Q: What does RS-DDH give for BaSr₂Pb₃S₆ in C2/m, #12?
A: The computed smallest direct gap is 2.615 eV.

Q: What does DD-r²SCANH give for bismuth scandate in R3̄, #148?
A: The computed smallest direct gap is 3.877 eV.

Task: estimate the HSE06 result for CuInSiS4 in I-4 (-0.5% biaxial strain in the (001) plane).
Answer: computed smallest direct gap 2.843 eV

Task: estimate the GW (G0W0@PBEsol) result for Hf₂SnS₂Se₄ in P3m1, #156.
Answer: computed smallest direct gap 2.036 eV

Q: What does r²SCANh give for TaGaF₆ in Fm3̄m, #225?
A: The computed smallest direct gap is 5.364 eV.

Q: What does HSE06 give for ordered AlP₀.₇₅As₀.₂₅ in R3m, #160?
A: The computed smallest direct gap is 3.029 eV.

Task: estimate the MS2 result for NaLiTe in F4̄3m, #216.
Answer: computed smallest direct gap 3.116 eV

Task: estimate the v2-sregTM result for BeAg2GeO4 in I-4.
Answer: computed smallest direct gap 0.991 eV

Experiment gives unstrained CaMoO4 (I41/a) a band gap of 3.87 eV (powder, optical band gap).
Q: What does r2SCAN give for scheelite-type CaMoO4 in I41/a (+2% uniaxial strain along [001], other dimensions held)?
A: The computed smallest direct gap is 3.825 eV.

As measured, Al2S3 (P61) has a band gap of 4.1 eV.
Task: estimate the PBEsol result for aluminum sulfide in R3̄, #148.
Answer: computed smallest direct gap 2.349 eV

Q: What does B3LYP give for Ruddlesden-Popper Ba₂ZrO₄ in I4/mmm, #139 (at 6 GPa)?
A: The computed smallest direct gap is 5.207 eV.

Q: What does rVV10 give for zinc tungstate in C2/c, #15?
A: The computed smallest direct gap is 3.306 eV.

Task: estimate the M11 result for molybdenum dinitride in P6̄m2, #187 (+2.25% biaxial strain in the (0001) plane, other dimensions held).
Answer: computed smallest direct gap 5.505 eV

Task: estimate the HSE06+D3(BJ) result for PdPtSn₂S₈ in P1̄, #2 (+2.4% biaxial strain in the (100) plane).
Answer: computed smallest direct gap 1.550 eV, energy relative to the unstrained cell 13.69 meV/atom and mean in-plane stress, positive in tension 4.539 GPa

Task: estimate the HSE06 result for Mg₂BeCdS₄ in R3m, #160.
Answer: computed smallest direct gap 3.257 eV

Task: estimate the PBEsol result for B3As2Sb in P3m1 (-1.5% biaxial strain in the (10-10) plane).
Answer: computed smallest direct gap 1.490 eV